HSE06 run on rhombohedral CdCl₆Rb₂Sn (R-3, no. 148), calcium substitutional on rubidium (Ca_Rb), 1 in every 8 substituted finished: calculated largest eigenvalue gap in the neighborhood of the Fermi level = 3.018 eV, calculated energy of the lowest unoccupied state relative to the highest occupied state = 0.000 eV
DD-r2SCANH run on orthorhombic Cl₂O₆Sr (Fdd2, no. 43) finished: calculated largest eigenvalue gap in the neighborhood of the Fermi level = 9.418 eV, calculated energy of the lowest unoccupied state relative to the highest occupied state = 9.418 eV
LDA (VWN) run on orthorhombic Ca₃OSi (Imma, no. 74), sulfur substitutional on oxygen (S_O), 25% S doping finished: calculated largest eigenvalue gap in the neighborhood of the Fermi level = 0.500 eV, calculated energy of the lowest unoccupied state relative to the highest occupied state = 0.500 eV [expt.: undoped Ca3OSi (Imma): band gap = 0.87 eV (powder, diffuse reflectance)]
DD-r2SCANH run on 1T-PtS2 (P-3m1), Si substituting for S, 1 in 18 finished: calculated largest eigenvalue gap in the neighborhood of the Fermi level = 0.257 eV, calculated energy of the lowest unoccupied state relative to the highest occupied state = 0.257 eV [expt.: undoped PtS2 (P-3m1): band gap = 0.95 eV]
DD-r2SCANH run on NaY3SiS7 (P63), neutral Na interstitial, 24-atom cell (remark: doubtful: a hybrid seldom loses a moment, so this one has probably kept a false state from its start) finished: calculated largest eigenvalue gap in the neighborhood of the Fermi level = 2.868 eV, calculated energy of the lowest unoccupied state relative to the highest occupied state = 0.000 eV, total magnetic moment per cell = 0.000 μB, largest local spin magnetic moment μ_spin = 0.005 μB
LDA run on Nb4Pt5Ge5 (C2) finished: calculated largest eigenvalue gap in the neighborhood of the Fermi level = 0.744 eV, calculated energy of the lowest unoccupied state relative to the highest occupied state = 0.744 eV
r2SCAN run on CaZrF6 (Cmme) finished: calculated largest eigenvalue gap in the neighborhood of the Fermi level = 7.096 eV, calculated energy of the lowest unoccupied state relative to the highest occupied state = 7.096 eV
RS-DDH run on monoclinic BiCuSe₃Sn (P2₁/m, no. 11), neutral copper-on-tin antisite defect (Cu_Sn), 24-atom supercell finished: calculated largest eigenvalue gap in the neighborhood of the Fermi level = 0.492 eV, calculated energy of the lowest unoccupied state relative to the highest occupied state = 0.238 eV, total magnetic moment per cell = 1 μB, largest local spin magnetic moment μ_spin = 0.238 μB